First-principles data

We ran PET-OMat-S (machine-learned potential) on GeSi8C [R3m] and found that its single-crystal elastic constant C44 is 54.72 GPa, its isotropic Poisson ratio (VRH) is 0.239, its HV (empirical estimate) is 8.575 GPa, its longitudinal wave velocity of the polycrystalline aggregate is 7.754 km s⁻¹, its vt (polycrystal) is 4.538 km s⁻¹ and its Debye temperature from elastic constants is 565.2 K.

We ran DFT-HSE06 on MgNiO2 [No. 123] (remark: without LO-TO splitting) and found that its ω_max(Γ) is 517 cm⁻¹.

When NbCoGe [F-43m] is calculated with DFT (LDA), the total (electronic + ionic) dielectric constant is 33.

We ran rVV10 on Hf2TiS2Se4 [No. 156] and found that its single-crystal elastic constant C33 is 44.00 GPa, its single-crystal elastic constant C44 is 11.07 GPa and its isotropic Poisson ratio (VRH) is 0.239.

When Na3IF2 [No. 164] is calculated with DFT (LDA) (remark: without LO-TO splitting), the ω_max(Γ) is 292 cm⁻¹.

We ran MACE-MPA-0 (machine-learned potential) on Ta2VIr3Rh3Zn3 [No. 44] and found that its ΔHf is -0.5 eV per atom.

When NbRuRhGa [No. 216] is calculated with DFT-PBEsol, the near-Fermi-level density of states (DOS, window half-width ≈ 0.2 eV) is 1.056 states/eV per atom and the avg. Fermi velocity vF is 2.371 10⁵ m/s.

We ran DFT-PBEsol on KNa2Au3SbAs [No. 160] and found that its vt (polycrystal) is 1.438 km s⁻¹ and its Debye temperature from elastic constants is 164.4 K.

We ran DFT-r2SCAN on Ti4Ta3VMn2 [No. 38] and found that its V/N is 15 Å^3/atom.

When Ca3LaFe4C4 [No. 107] (under biaxial strain of -1.5% in the (100) plane) is calculated with r2SCAN+SOC, the calculated bandgap energy is 0.0 eV.

When SrCaLaTaO6 [No. 8] is calculated with DFT-PBEsol, the mean high-frequency relative permittivity is 4.504 and the long-wavelength index of refraction (isotropic average) is 2.122.

When InGaS3 [No. 36] (-3% strain along [100], no Poisson relaxation) is calculated with rVV10, the calculated minimum direct band gap is 1.543 eV. In experiments on unstrained InGaS3 (P61), the band gap is 2.73 eV (imaging spectroscopic ellipsometry).

When SrCaO4 [No. 5] is calculated with DFT-r2SCAN, the lattice parameter a is 7.007 Å, the cell parameter along the b axis is 3.729 Å, the unit-cell parameter c is 7.229 Å, the density is 3.831 g/cm3, the average nearest-neighbor distance is 1.809 Å and the ∠(a, c) of the conventional cell is 118.4 °.

When Cd2Zn4SeS5 [No. 1] (+3% strain along [001], no Poisson relaxation) is calculated with DFT-HSE06, the calculated minimum direct band gap is 2.475 eV.

When Y6AlSn [No. 123] (in the Sc6AlSn lattice) is calculated with SCAN, the near-Fermi-level density of states (DOS, window half-width ≈ 0.2 eV) is 0.963 states/eV per atom.

We ran PET-OMat-S (machine-learned potential) on InCuSn [No. 216] (remark: without LO-TO splitting) and found that its ω_max(Γ) is 133 cm⁻¹.

We ran DFT-PBEsol on Ir2Ni [No. 164] (uniaxial strain ε = -1% along [11-20]) and found that its V/N is 13 Å^3/atom.

We ran DFT-PBEsol on Ga4AlAsP4 [R3m] and found that its direction-averaged hole mass mh (harmonic mean) is 0.216 m₀, its Hill shear modulus is 49.35 GPa, its E_VRH is 123.3 GPa, its single-crystal elastic constant C11 is 156.8 GPa and its single-crystal elastic constant C12 is 49.52 GPa.

When MgO [No. 136] (uniaxial strain ε = -1% along [110]) is calculated with PET-OMAD-S (machine-learned potential), the isotropic average of the lattice thermal conductivity tensor at 300 K is 64.26 W/m-K, the basal-plane (⊥ c) lattice thermal conductivity at T = 300 K is 57.52 W/m-K, the c-axis κ_lat at 300 K is 77.73 W/m-K and the Tr(κL)/3 at 300 K with zero isotopic mass variance is 69.28 W/m-K. Experiment gives unstrained MgO (Fm-3m) a thermal conductivity of 37.7 W/(m K) (298 K). Experiment gives unstrained MgO (cubic, Fm-3m) a thermal conductivity of 37.7 W/(m K) (311 K) and a thermal conductivity of 36 W/(m K).

We ran DFT-PBEsol on chalcopyrite AgGaSe2 [I-42d] (at 3 GPa) and found that its V/N is 23 Å^3/atom. In the lab, AgGaSe2 (I-42d) at ambient pressure shows a volume of 24.42 Å³/atom (diffraction).

When NaRbBi2S4 [No. 5] is calculated with DFT-r2SCAN, the electron effective mass m* is 0.46 m₀.

When Hf2ZrS4Te2 [P3m1] is calculated with HSE06+D3(BJ), the calculated bandgap energy is 0.0 eV.

When cubic ZrO2 [Fm-3m] is calculated with WC (remark: without LO-TO splitting), the ω_max(Γ) is 570 cm⁻¹. Experiment gives ZrO2 (monoclinic, P21/c) a highest zone-centre phonon of 753 cm⁻¹ (powder, Raman spectroscopy).

We ran WC on CuBC4N4 [No. 215] and found that its calculated bandgap energy is 3.3 eV.